Simulation summary

When monoclinic C₆Br₆ (P2₁/c) (+1.5% (100) biaxial strain) is calculated with r²SCAN+D3(BJ), the mean atomic volume is 21.4 A^3/atom. We ran r²SCAN+rVV10 on orthorhombic TaMo₃Te₈ (Imm2) and found that its mean atomic volume is 26.1 A^3/atom. When rhombohedral PbCd₃S₂Se₂ (R3m) is calculated with PET-OMat-S (machine-learned potential), the mean atomic volume is 30.1 A^3/atom. We ran r²SCAN on monoclinic PbGe₃SSe₃ (Cm) (under uniaxial strain of -2.25% in the [010] direction) and found that its mean atomic volume is 24.9 A^3/atom. When cubic NbMnIrAl (F4̄3m) is calculated with MACE-MPA-0 (machine-learned potential), the mean atomic volume is 14.5 A^3/atom. We ran r²SCAN on Sn4CSi3 (Amm2) (-0.5% biaxial strain in the (001) plane) and found that its mean atomic volume is 24.2 A^3/atom. When MgCd3Te4 (Amm2) is calculated with PET-OMat-S (machine-learned potential), the mean atomic volume is 35.9 A^3/atom. We ran GGA-PBEsol on BaPb3S4 (P4/mmm) and found that its mean atomic volume is 27.3 A^3/atom. We ran r²SCAN on monoclinic Zr₂CoSi₂ (C2/m) (under uniaxial strain of -0.75% in the [001] direction) and found that its mean atomic volume is 15.8 A^3/atom. We ran PET-OMat-S (machine-learned potential) on orthorhombic InAl₂GaP₃Sb (Imm2) and found that its mean atomic volume is 24.3 A^3/atom. When rhombohedral C₄Si (R3m) (under uniaxial strain of +1.2% in the [0001] direction) is calculated with MEAM (force field), the mean atomic volume is 6.9 A^3/atom. When CoSn (Pm-3m) is calculated with r²SCAN, the mean atomic volume is 15.4 A^3/atom. We ran GGA-PBEsol on thortveitite-type In₂Si₂O₇ (-4.5% (010) biaxial strain) and found that its mean atomic volume is 11.6 A^3/atom. Experiment gives unstrained In2Si2O7 (C2/m) a volume of 11.89 Å³/atom (300 K, diffraction). We ran HSE on rock-salt NpS (+2.4% (001) biaxial strain) (remark: doubtful: the cells may be in different spin or electronic states, so their differences needn't come from the stated change) and found that its mean atomic volume is 22.8 A^3/atom. We ran PET-OMat-S (machine-learned potential) on tetragonal MgMnCu₄Cd₂ (P4/mmm) and found that its mean atomic volume is 15.2 A^3/atom. When tetragonal Mg₂Pt₂ZnIn (P4̄m2) (8 GPa) is calculated with MACE-MPA-0 (machine-learned potential), the mean atomic volume is 18.7 A^3/atom. We ran DFT-LDA on tetragonal YAg₂In₂ (I4/mmm) and found that its mean atomic volume is 21.6 A^3/atom. When tetragonal PbCaSn₂O₆ (P4/mmm) is calculated with PBEsol+D3, the mean atomic volume is 13.1 A^3/atom. We ran GGA-PBEsol on tetragonal Ba₃ZnP₂O (P4/mmm) (3 GPa) and found that its mean atomic volume is 28.2 A^3/atom. When Ti4W5 (P-3m1) is calculated with HSE03, the mean atomic volume is 16.0 A^3/atom. When tetragonal Ta₂Co₂Al (P4/mbm) (-1.5% (001) biaxial strain) is calculated with r²SCAN, the mean atomic volume is 14.1 A^3/atom. We ran MACE-MPA-0 (machine-learned potential) on hexagonal Mg₂Ge (P6̄2m) and found that its mean atomic volume is 20.0 A^3/atom. We ran r²SCAN on rhombohedral Fe₄NiGa₂ (R3̄m) (+1.5% (0001) biaxial strain) and found that its mean atomic volume is 12.3 A^3/atom. When trigonal CoNi₄Al₅ (P3m1) (4 GPa) is calculated with EAM (force field), the mean atomic volume is 12.3 A^3/atom.